First-principles data

Ce-Pd-Cu-Ga compound Ce2Pd4CuGa3 [P-4m2] | PBEsol+SOC | electronic density of states near the Fermi level (within about 0.2 eV): 1.686 states/eV per atom | maximum local spin moment: 0.504 Bohr magnetons | maximum absolute site-resolved orbital moment m_orb: 0.461 Bohr magnetons
Rh-Ni-Ag-Al compound RhNiAgAl3 [Amm2] | BEEF-vdW | enthalpy of formation: -0.5 eV per atom
HgBe7S5Se3 [P3m1] | GGA-PBEsol | cell volume per atom: 16 Å³/atom
rhodium bismuth selenide RhBiSe [P2_13], at 1.5 GPa | SevenNet-l3i5 (machine-learned potential) | cell volume per atom: 21 Å³/atom
HfPtS3Te [P3m1] | HSE | calculated bandgap: 0.8 eV
potassium bismuth zirconium oxide KBiZr2O6 [R3] | HSE06+BSE | Eb (lowest direct exciton): 0.488 eV | reflectance at 589 nm: 14.93 % | refractive index n (λ = 589 nm): 2.259
CaAgBi [P-6m2] | PET-OMat-S (machine-learned potential) (remark: without LO-TO splitting) | highest phonon wavenumber at q = 0 (without LO–TO splitting): 163 cm⁻¹
Ca4Ir4Ga2SiGe [I4mm] | HISS+SOC | electronic density of states near the Fermi level (within about 0.4 eV): 0.330 states/eV per atom
Ti2RuRhCo2Al2 [P-4m2] | GGA-PBEsol | enthalpy of formation: -0.8 eV per atom
sodium lanthanum tantalum oxide NaLa2TaO6 [P2_1/c] | r²SCAN | shortest La–neighbor distance in the first coordination shell: 2.369 Å | longest La bond length in the first coordination shell: 2.826 Å
titanium nickel germanide TiNiGe4 [F222] | MACE-MPA-0 (machine-learned potential) | frequency of the lowest Γ-point optical mode (negative values denote imaginary frequencies): -50.86 cm⁻¹
lithium manganese arsenide LiMnAs [P4/nmm], (100) in-plane biaxial strain of +1% | GGA-PBEsol | maximum local spin moment: 3.462 Bohr magnetons | strain energy: 1.021 meV per atom | average in-plane stress (σxx + σyy)/2 (tensile > 0): 1.078 GPa [observed: unstrained LiMnAs (tetragonal, antiferromagnetic, P4/nmm): ordered moment = 3.72 μB (for Mn, 1.6 K, neutron powder diffraction)]
perovskite potassium nickel trifluoride | WC | maximum local spin moment: 1.556 Bohr magnetons [observed: ordered moment = 1.9 μB (perovskite, for Ni, neutron diffraction)]
palmierite-type strontium orthovanadate, (10-10) in-plane biaxial strain of +1% | r²SCAN | calculated bandgap: 4.0 eV [observed: unstrained Sr3V2O8 (R-3m): band gap = 3.45 eV (powder, 295 K, UV-visible diffuse reflectance)]
BaAg2SnSe4 [I-4] | r²SCAN | cell volume per atom: 28 Å³/atom [observed: BaAg2SnSe4 (I222): volume = 27.81 Å³/atom (298 K, diffraction)]
lithium stannate [Cmc2_1] | r²SCAN | volumetric mass density: 4.217 g/cm³ | mean NN distance: 1.937 Å | unit cell dimension a: 9.993 Å | cell length b: 5.591 Å | lattice parameter c: 5.091 Å | Sn-site bond length averaged over the 4 nearest neighbours: 1.974 Å [observed: Li2SnO3 (β, C2/c): density = 4.98 g/cm³ (single crystal, X-ray density, X-ray diffraction)]